Formula, Space group, Case, observed, Method, Remark, Result
Rb2Au6SnPb, R3m, -, -, GGA-PBEsol, -, mean density of states in a window of roughly ±0.2 eV centred on EF 0.203 states/eV per atom
NpAl2, Fd-3m, -, "ordered moment 1.51 μB (polycrystal, for Np, Mössbauer hyperfine field)", PBEsol+SOC, -, mean density of states in a window of roughly ±0.2 eV centred on EF 1.899 states/eV per atom; max. atomic spin moment ms 3.340 Bohr magnetons; max. abs. orbital moment on a single atom 2.686 Bohr magnetons
TaPCl, Cm, biaxially strained by -1% in the (001) plane, -, LDA, -, mean density of states in a window of roughly ±0.2 eV centred on EF 0.337 states/eV per atom
zinc-blende cobalt mononitride, -, biaxially strained by -1% in the (110) plane, -, r²SCAN, -, mean density of states in a window of roughly ±0.2 eV centred on EF 0.710 states/eV per atom; average band velocity magnitude at EF 5.017 10⁵ m/s; energy relative to the unstrained structure 1.500 meV per atom; ⟨σ∥⟩ (tension positive) -2.562 GPa
titanium monosulfide (TiS), P-6m2, biaxially strained by +0.8% in the (11-20) plane, -, GFN1-xTB (tight binding), -, mean density of states in a window of roughly ±0.2 eV centred on EF 2.217 states/eV per atom; average band velocity magnitude at EF 0.587 10⁵ m/s; ⟨σ∥⟩ (tension positive) 1.438 GPa
Zr6PtAl2, P-62m, -, -, GGA-PBEsol, -, mean density of states in a window of roughly ±0.2 eV centred on EF 1.074 states/eV per atom
Fe3Co4Sn, P4/mmm, on the lattice of Fe3Co4Ge, -, TM, -, mean density of states in a window of roughly ±0.2 eV centred on EF 0.693 states/eV per atom; spin polarisation of the electronic states near the Fermi level -52.05 %; max. atomic spin moment ms 2.767 Bohr magnetons
V3FeAl2C2, P3m1, -, -, GGA-PBEsol, -, mean density of states in a window of roughly ±0.2 eV centred on EF 0.537 states/eV per atom; spin polarisation of the electronic states near the Fermi level -12.72 %; max. atomic spin moment ms 1.391 Bohr magnetons
Ti6Y2N, P-3m1, at the lattice parameters of Ti6In2N, -, LDA, "doubtful: the average over energy may be far from the value at the Fermi level itself, and can even change the other way", mean density of states in a window of roughly ±0.2 eV centred on EF 1.103 states/eV per atom
Hf3ZrCN2, R3m, "+4.5% uniaxial strain along [11-20], other dimensions held", -, v2-sregTM, -, mean density of states in a window of roughly ±0.2 eV centred on EF 0.472 states/eV per atom
Au2InBi, P4/mmm, -, -, HSE, "doubtful: the k-mesh, or the interpolation on it, may be too coarse", mean density of states in a window of roughly ±0.2 eV centred on EF 0.437 states/eV per atom; average band velocity magnitude at EF 9.183 10⁵ m/s
Pb3SiC, Cm, -, -, LDA, -, mean density of states in a window of roughly ±0.2 eV centred on EF 0.260 states/eV per atom